First-principles data

With PBEsol+DMFT, we obtain for a (110)-oriented LiTaCoAl surface [F-43m] (4.2 Å thick layer) a calculated band gap Eg of 0.00 eV.

With PBEsol, we obtain for a (101)-oriented Y₅RhPd₄ surface [P4/mmm] (10.1 Å thick layer) a calculated band gap Eg of 0.00 eV.

Calculations on a (110)-oriented ordered Cs₀.₂Rb₀.₈Br surface [I4/mmm] (13.9 Å thick layer) with HSE06 yield a calculated band gap Eg of 5.25 eV.

Calculations on a (110)-oriented WRu₂Al surface [P4/mmm] (6.3 Å thick layer) with vdW-DF2 yield a calculated band gap Eg of 0.00 eV.

With HSE06+D3(BJ), we obtain for a two-dimensional crystal of ordered PtS₀.₅Te₁.₅ [C2/m] (1 ML) a calculated band gap Eg of 0.81 eV.

With HSE06, we obtain for the (10-11) surface of Y4Pd2Ag [R-3m] (8.4 Å film) a calculated band gap Eg of 0.00 eV.

Calculations on a (110)-oriented NbW₂Mo surface [F-43m] (11.2 Å thick layer) with HSE12 yield a calculated band gap Eg of 0.00 eV.

With HSE06@PBE, we obtain for a (11-20)-oriented SrBi₂O₆ surface [P-31m] (8.4 Å thick layer) a calculated band gap Eg of 2.30 eV. When bulk SrBi2O6 (P-31m) is measured, the optical gap is 1.93 eV (diffuse reflectance).

With r2SCAN, we obtain for SnO₂ [Fd-3m] a calculated band gap Eg of 2.58 eV. As measured, SnO2 (rutile, P42/mnm) has a band gap of 3.7 eV (0 K).

Calculations on Ag₂TcBr₆ [R-3] with HSE06 yield a calculated band gap Eg of 0.00 eV.

With HSE06, we obtain for Ba₂SiO₄ [P2₁/m] a calculated band gap Eg of 5.98 eV.

Calculations on Au₂MgGeS₃Se [Cm] with PBE0-1/3 yield a calculated band gap Eg of 2.68 eV.

With HSE06, we obtain for Ca₆Mg₅Al [Immm] a calculated band gap Eg of 0.00 eV.

With LDA, we obtain for a sheet of 1T-TaTe2 [P-3m1] (2 layers) a calculated band gap Eg of 0.00 eV. Experiment gives bulk TaTe2 (C2/m) a band gap of 0 eV (metallic, no gap).

With HSE06, we obtain for Ge3SeTe2 [P3m1] a calculated band gap Eg of 0.77 eV.

Calculations on zinc-blende CuCl [F-43m] with PBEsol yield a calculated band gap Eg of 0.54 eV. Experimentally, CuCl (F-43m) has a band gap of 3.39 eV (low temperature, exciton energy plus binding energy, exciton spectroscopy).

With HISS+SOC, we obtain for a (100)-oriented RbNaZnS₂ surface [C2/c] (10.1 Å thick layer) a calculated band gap Eg of 2.91 eV.

Calculations on Nb₃Ag [Fm-3m] with LDA yield a calculated band gap Eg of 0.00 eV. In the lab, Nb3Ag (phase not stated) shows a band gap of 0 eV (a metal, no gap).

Calculations on a (010)-oriented Cd₂ZnTe₃ surface [Cc] (13.5 Å thick layer) with PBEsol yield a calculated band gap Eg of 1.32 eV.

With r2SCAN, we obtain for the (110) surface of ZnO [I4cm] (13.5 Å film) a calculated band gap Eg of 1.67 eV. Experimentally, bulk ZnO (phase not stated) has a band gap of 3.2 eV (near room temperature).

Calculations on Ga₂O₃ [Pbcn] with GW (G0W0 from r2SCAN) yield a calculated band gap Eg of 4.58 eV. Experiment gives Ga2O3 (C2/m) a band gap of 4.85 eV (300 K).

Calculations on CuIn₂AsS₂ [I-4m2] with rev-vdW-DF2 yield a calculated band gap Eg of 0.00 eV.

Calculations on Tl₂SeI₄ [I4/mmm] with HISS yield a calculated band gap Eg of 2.38 eV.

With HSE12s, we obtain for the (100) surface of TaIr5 [Cmmm] (3.9 Å film) a calculated band gap Eg of 0.00 eV.

Calculations on a slab cut parallel to the (100) plane of LaAuInGa₂ (thickness ≈ 9 Å, indexed as {100} in the underlying tetragonal cell, Sn substituted for the outermost Ga) with PBEsol yield a calculated band gap Eg of 0.00 eV.

Calculations on a (100)-oriented VNi₅ surface [Cmmm] (3.5 Å thick layer) with r2SCAN yield a calculated band gap Eg of 0.00 eV.

Calculations on TiVO₄ [Pmma] with r2SCAN+rVV10 yield a calculated band gap Eg of 0.00 eV.

Calculations on a two-dimensional crystal of HgGaTeI [P3m1] (2L) with HSEsol yield a calculated band gap Eg of 1.62 eV.

With r2SCAN+rVV10, we obtain for Sc₄FeGa₃ [P4/mmm] a calculated band gap Eg of 0.00 eV.

Calculations on Pt₅Zn₄Ga [P4/mmm] with HISS yield a calculated band gap Eg of 0.00 eV.

With vdW-DF3-opt1, we obtain for Ag₃SbO₄ [P-43n] a calculated band gap Eg of 0.00 eV.

With HSE06, we obtain for a (100)-oriented RhAg₂Zn₅ surface [I4/mmm] (5.9 Å thick layer) a calculated band gap Eg of 0.00 eV.